At the Stillinger-Weber (force field) level, S2 Se1 Zn3 (space group I$\bar{4}$m2, tetragonal) shows a V/N of 20.9 Å³/atom.
According to r2SCAN, Hg1 Mg3 Se3 Te1 (space group P3m1, trigonal) has a theoretical band gap E$_{g}$ of 0.99 eV.
In experiments on unstrained SiO2 (P42/mnm), the optical gap is 8.75 eV (single crystal, 290 K, optical absorption threshold). At the sX-LDA level, beta-cristobalite SiO$_{2}$ (space group I$\bar{4}$2d, tetragonal) (uniaxial strain ∥ [110]: +2%, transverse dimensions constant) shows a theoretical direct band gap of 7.305 eV.
At the LDA level, AlB2P2As (space group I-4m2) (-1% biaxial strain in the (001) plane) shows a theoretical direct band gap of 0.655 eV.
At the PBEsol+SOC level, PtMn (space group P4/mmm) (+0.75% biaxial strain in the (110) plane) shows a net magnetization of 0.00 μB per atom.
According to PBEsol, As2 Au1 Co1 Pd2 (space group P$\bar{4}$m2, tetragonal) (remark: without LO-TO splitting) has a highest phonon wavenumber at q = 0 (without LO–TO splitting) of 235 cm-1.
According to PBEsol, Nb3 Se1 (space group Pm$\bar{3}$n, cubic) (remark: without LO-TO splitting) has a highest phonon wavenumber at q = 0 (without LO–TO splitting) of 286 cm-1.
According to mBEEF, Au2 Pt3 (space group P$\bar{3}$m1, trigonal) has a V/N of 15.5 Å³/atom.
At the PBEsol level, Cl6 Na2 Pb1 Sr1 (space group R3, rhombohedral) shows a V/N of 28.2 Å³/atom.
At the MACE-MPA-0 (machine-learned potential) level, Ca1 N1 O1 Y1 (space group P4/mmm, tetragonal) shows a formation enthalpy of -2.35 eV per atom.
According to r2SCAN, Be3ZnSe4 (space group P-43m) (at 8 GPa) has a V/N of 17.0 Å³/atom.
According to PBEsol, Cs2SrHgCl6 (space group Fm-3m) has a formation enthalpy of -1.77 eV per atom.